compound; symmetry; case; method; atomic volume [Å3/atom]; measured
ZrNb3C4; No. 221; -; r²SCAN; 11.6; -
MgCdS2; No. 160; -; mBEEF; 24.1; -
BaCaSn2O6; No. 44; -; SevenNet-0+D3(BJ) (machine-learned potential); 13.7; -
AsOF; P-1; at 2 GPa; PBEsol+D3; 13.3; -
NiAlPSe; No. 160; -; LDA; 18.8; -
AuAgCu; No. 107; -; EAM (force field); 15.4; -
PNO2H6; No. 12; -; optB88-vdW; 8.5; PNO2H6 (Cmme): volume = 8.51 Å³/atom (diffraction)
Hf2B3C; No. 44; -; r²SCAN+SOC; 9.6; -
bismuth orthotantalate; No. 141; -; GGA-PBEsol; 15.7; BiTaO4 (Pnna): volume = 13.72 Å³/atom (diffraction)
Mo3Ru; P4/mmm; -; LDA; 14.7; -
ZnSiN2; R3m; at 5 GPa; r²SCAN+D3(BJ); 10.1; -
TiSn3S3Se5; P3m1; +1.6% uniaxial strain along [1-100]; r²SCAN+D3(BJ); 24.3; -
L10 NiPt; P4/mmm; -; r²SCAN; 13.1; -
KRbGa2F6; No. 1; -; r²SCAN; 18.1; -
silicon(IV) oxide; No. 72; -; rigid-ion Morse (force field); 12.1; SiO2 (P3221): volume = 12.54 Å³/atom (diffraction)
TiRhCu2; No. 123; -; LDA; 12.5; -
orthorhombic silicon(IV) sulfide; No. 72; -; r²SCAN+D3(BJ); 24.1; volume = 24.96 Å³/atom (diffraction)
ZrPd2Al; No. 71; -; HSE; 16.6; -
Ti3Al3Si2C4; No. 164; -; GGA-PBEsol; 11.8; -
Cd3HgSeTe3; No. 38; -; GGA-PBEsol; 26.4; -
MnCoS2; No. 115; -; rVV10; 16.6; -
Ga4AsP3; No. 8; -; PET-OMAD-S (machine-learned potential); 20.7; -
SnGe3; No. 156; uniaxial [11-20] strain of -2%; GFN1-xTB (tight binding); 25.9; -
Sn3Ge2; No. 44; -; AM05; 30.2; -
Cd2OSe; I-42d; -; PBE0; 21.6; -
In4P3Sb; No. 160; -; GFN1-xTB (tight binding); 28.2; -
BaAg2Se2; No. 164; -; HSE; 26.9; -
Ga5P3AsSb; R3m; -; GFN1-xTB (tight binding); 24.0; -
HgSnBiP; I212121; -; GGA-PBEsol; 30.4; -
CdGe2Sn3Se6; C2/m; -; r²SCAN; 25.2; -
magnesium metasilicate ilmenite; -; -; LDA; 8.6; volume = 8.75 Å³/atom (diffraction)
Mg2HgZn2O5; No. 160; -; optPBE-vdW; 13.3; -